Crystal; Symmetry; Case; Theory; Formation energy per atom [eV/atom]; expt.
Li5Cu3S4; P-42m; -; r2SCANh; -1.04; -
LiPt₂Be; Fm3̄m, no. 225; -; DFT (r2SCAN); -0.72; -
LiLa2ReO6; P21/c; -; DFT (PBE); -2.60; -
MgTa2B6; R-3m; -; DFT (PBE); -0.62; -
Ti3Mo3Si2; R32; -; DFT (PBE); -0.48; -
Ga₂SnBi₂; R3m, no. 160; -; DFT (r2SCAN); 0.01; -
TiNbRu₂; Fm3̄m, no. 225; -; DFT (PBE); -0.47; -
CeYCSe; R3m; -; DFT (PBE); -1.10; -
FeCoAs; P6̄2m, no. 189; -; DFT (PBE); -0.13; -
C15 ZrMn2; Fd-3m; no spin; DFT (PBE); -0.15; ZrMn2 (P63/mmc): formation enthalpy = -74.1 kJ/mol (powder, high-temperature direct synthesis calorimetry)
RaBiO2I; I41/amd; -; r2SCAN+rVV10; -1.99; -
tetradymite-type Bi₂Te₂Se; R3̄m, no. 166; -; r2SCAN+D4; -0.35; formation enthalpy = -112 kJ/mol